According to PET-MAD-S 1.6 (machine-learned potential), tetragonal Ir4Cd3Si (space group I4/mmm) has a lowest optical phonon at the zone centre (negative if imaginary) of 41.49 cm⁻¹. According to MN15, beta-NaFeO2-type MgSiN2 (at a pressure of 6 GPa) has an onset of strong absorption (10 per μm) of 8.556 eV, a reflectance at 589 nm of 9.025 %, a refractive index at 589 nm of 1.859, an extinction coefficient at 589 nm of 0.000, a refractive index at 193 nm of 2.083 and an extinction coefficient at 193 nm of 0.000. At the hybrid DFT (HSE06) level, orthorhombic Hf2TiNi4Ge4 (space group Immm) (under uniaxial strain of +1.6% in the [010] direction) shows a density of states within about 0.4 eV of the Fermi level of 0.268 states/eV per atom, an energy relative to the unstrained cell of 2.252 meV/atom and a uniaxial stress, positive in tension of 3.227 GPa. According to DFT (r2SCAN), cubic MnCr3Pt12 (space group Im-3m) has a bulk modulus of 237 GPa. At the DFT (PBEsol) level, Cu4ZnCdO8 (space group F-43m) shows a calculated band gap of 0.00 eV. According to r2SCAN+D3(BJ), tetragonal C5H5NO (space group P41212) (at a pressure of 4 GPa) has a volume of 7.6 Å³ per atom. In experiments on C5H5NO (P41212) at ambient pressure, the volume is 8.73 Å³/atom (295 K, diffraction). At the DFT (r2SCAN) level, tetragonal Nb2Ir2GaBi (space group I-42d) shows a calculated band gap of 0.68 eV. At the DFT (PBEsol) level, V4Al3 (space group I4/mmm) shows a density of states within about 0.2 eV of the Fermi level of 0.614 states/eV per atom.